Calculated properties

compound; space group; method; volume per atom [Å³ per atom]; expt.
Sn5PbSe8; C2/m; rVV10; 28.1; -
weberite-type Y3TaO7; C222_1; MACE-MPA-0+D3(BJ) (machine-learned potential); 13.4; volume 13.17 Å³/atom (diffraction)
Cu8Ni4In3Sn; I4mm; r²SCAN; 13.4; -
LaCrCl3F3; Fmm2; r²SCAN; 25.0; -
Ga2SeS; R3m; LDA; 22.1; -
PbMgAsO4F; C2/c; r²SCAN; 13.3; -
NiAu6Cu5; Immm; PET-OMat-S (machine-learned potential); 14.8; -
Ni3Si4; C2/m; r²SCAN; 12.8; -
ScPdP; P-62m; r²SCAN; 15.8; -
Ti2WCu; P4/mmm; PET-OMAD-S (machine-learned potential); 14.8; -
Be2Ag4SiGeTe8; Amm2; PET-OMat-S (machine-learned potential); 29.2; -
Sc2Mn2Fe3CoC2; Fmmm; PET-OMat-S (machine-learned potential); 11.4; -
Y4BSeS2; Cmmm; PET-OMat-S (machine-learned potential); 21.6; -
Sr2NiAgAl4; Pm; GGA-PBEsol; 21.7; -
LaCuGa6; P4/mmm; SevenNet-l3i5 (machine-learned potential); 19.1; -
Ta5Nb2MoC8; Pm; PET-OMAD-S (machine-learned potential); 11.2; -
AuIn; Cmcm; PET-OMat-S (machine-learned potential); 21.8; -
NbCoPtAl; F222; MACE-MPA-0 (machine-learned potential); 14.5; -
MgZr3N4; I4/mmm; MACE-MPA-0 (machine-learned potential); 11.8; -
HfZrSe10; Amm2; SevenNet-l3i5+D3(BJ) (machine-learned potential); 25.5; -
Pd2Au5Ag2; C2/m; GGA-PBEsol; 16.3; -
Y3ScBiTe3; Amm2; LDA; 27.0; -
IrRuRh3Pt2; Cm; HSE; 14.0; -
W2Co3Cu3; R32; r²SCAN; 12.1; -